Simulation summary

With PBEsol+SOC, we obtain for PtRu (space group P4/mmm) (sheared by +6.75% between the [100] and [001] axes) a lowest optical phonon at the zone centre (negative if imaginary) of 129.0 cm⁻¹.
With TPSS, we obtain for chalcopyrite MgSiAs2 (space group I-42d) a formation energy of -0.3 eV/atom.
Calculations on wurtzite cadmium sulphide (uniaxial strain ∥ [0001]: +2%, transverse dimensions constant) with PET-OMat-S (machine-learned potential) yield an energy relative to the unstrained cell of 2.745 meV/atom and a uniaxial stress, positive in tension of 1.679 GPa.
With DFT-r2SCAN, we obtain for Nb2GaAl3 (space group R-3m) (at 6 GPa) a calculated band gap of 0.0 eV.
With DFT-r2SCAN, we obtain for GePb2Te3 (space group P-3m1) (pressurized to 4 GPa) a lowest optical phonon at the zone centre (negative if imaginary) of 27.85 cm⁻¹.
With optB88-vdW, we obtain for TiBaAs2S8 (space group P-3) an electron effective mass of 1.36 m_e.
With DFT-HSE06, we obtain for InKO2 (space group P63/mmc) a calculated smallest direct gap of 3.814 eV, a shear modulus (Hill average) of 51.59 GPa, a Young's modulus (Hill average) of 131.9 GPa, an elastic constant C11 of 198.6 GPa, an elastic constant C12 of 78.13 GPa and an elastic constant C13 of 43.23 GPa.
Calculations on Sr2Pt3Ge (space group R-3m) with DFT-r2SCAN yield an elastic constant C33 of 176.6 GPa, an elastic constant C44 of 21.40 GPa, a Poisson's ratio (Hill average) of 0.347, a longitudinal speed of sound in a polycrystal of 3.753 km/s, a transverse speed of sound in a polycrystal of 1.817 km/s and an elastic Debye temperature of 224.0 K.
With HSE12, we obtain for Ni9PtMn2 (space group P-3m1) a magnetic moment of 1.4 μB/atom.
Experiment gives unstrained Cu2BaS2 (phase not stated) a band gap of 2.3 eV. Calculations on Cu2BaS2 (space group I41/amd) (-2% (001) biaxial strain) with HSE03 yield a calculated band gap of 2.5 eV.
Calculations on MgCs2C2O6 (space group R-3m) with DFT-HSE06 yield a calculated band gap of 5.5 eV.
Calculations on epsilon-titanium monoxide with PBEsol+DMFT yield a largest lasting moment of a d shell in the paramagnet of 0.081 μB, a largest instantaneous moment of a d shell of 1.475 μB and a mass enhancement of the quasiparticles of 1.216.
Calculations on Cd2Pt (space group Cmcm) with PET-OMAD-S (machine-learned potential) yield a formation energy of -0.2 eV/atom.
With vdW-DF2, we obtain for Al2AgLiS4 (space group I-42m) a shear modulus (Hill average) of 22.70 GPa, a Young's modulus (Hill average) of 59.39 GPa, an elastic constant C11 of 73.74 GPa, an elastic constant C12 of 50.50 GPa, an elastic constant C13 of 37.23 GPa and an elastic constant C33 of 69.22 GPa.
Calculations on Sn2AgAuPd (space group P3m1) with DFT-PBEsol yield a lowest optical phonon at the zone centre (negative if imaginary) of 46.25 cm⁻¹.
With r2SCAN+rVV10, we obtain for Mo3TiS6Te2 (space group P3m1) a density of states within about 0.4 eV of the Fermi level of 0.177 states/eV per atom.
Calculations on Tl3Ag3TeSe5 (space group Cm) with DFT (LDA) (remark: doubtful: it includes the strain energy of another functional's geometry) yield a formation energy of -0.1 eV/atom.
Calculations on Zn4Co3Rh (space group P4/mmm) with DFT-HSE06 (remark: doubtful: the cell isn't fully relaxed) yield a density of states within about 0.2 eV of the Fermi level of 0.328 states/eV per atom, a spin polarisation near the Fermi level of -13.63 %, an elastic constant C11 of 92.47 GPa, an elastic constant C12 of 1.85 GPa, an elastic constant C13 of 158.4 GPa and an elastic constant C33 of 37.01 GPa.
As measured, N2 (Pa-3) at ambient pressure has a highest zone-centre phonon of 2328 cm⁻¹ (Raman). With rVV10, we obtain for nitrogen (space group C2/c) (pressurized to 4 GPa) (remark: without LO-TO splitting) a highest zone-center phonon of 2324 cm-1.
Calculations on TaZrB4 (space group P6/mmm) (2/2 superlattice) with DFT-HSE06 yield a density of states within about 0.4 eV of the Fermi level of 0.166 states/eV per atom.
Calculations on PtTiS3Se (space group P3m1) (+0.8% (0001) biaxial strain) with r2SCAN+D3(BJ) yield an energy relative to the unstrained cell of 1.417 meV/atom and a mean in-plane stress, positive in tension of 1.399 GPa.
Calculations on NiBaSe3 (space group P63/mmc) with DFT-r2SCAN yield a density of states within about 0.2 eV of the Fermi level of 0.457 states/eV per atom.
Calculations on MgCd2Zn2O5 (space group R3m) with HISS yield a volume of 13 Å³/atom.
Calculations on ScGaAl2N4 (space group Cmmm) with DFT-PBEsol yield a lowest optical phonon at the zone centre (negative if imaginary) of 176.2 cm⁻¹, a mean electronic relative permittivity of 7.073, a mean lattice thermal conductivity at 300 K of 14.52 W/(m K), a mean lattice thermal conductivity at 300 K with a single isotope of each element of 14.60 W/(m K) and a long-wavelength refractive index (mean over directions) of 2.660.
With TPSS, we obtain for Mo3Ru2Nb4 (space group P-3m1) a density of states within about 0.2 eV of the Fermi level of 0.636 states/eV per atom.
With HSE06+D3(BJ), we obtain for ZrSn2S3Se3 (space group P3m1) a formation energy of -0.9 eV/atom.
Calculations on AuPt2 (space group Immm) with PET-OMat-S (machine-learned potential) yield a volume of 16 Å³/atom.
Calculations on In3YSb2Te6 (space group Cm) with DFT-PBEsol yield a mean distance from Y to its 6 nearest neighbours of 3.075 Å and a mean distance from Sb to its 6 nearest neighbours of 3.061 Å.
With DFT-HSE06, we obtain for AgLaOSe (space group P4/nmm) a calculated smallest direct gap of 2.181 eV.
With DFT-PBEsol, we obtain for RuFrCl4F2 (space group P-1) (remark: not the ground state) a bulk modulus of 7 GPa.
With DFT-HSE06, we obtain for Sn3In7 (space group C2/m) a formation energy of 0.0 eV/atom.
With rVV10, we obtain for AuNCO (space group Cmcm) (fixed AgNCO cell) a lowest optical phonon at the zone centre (negative if imaginary) of 45.82 cm⁻¹.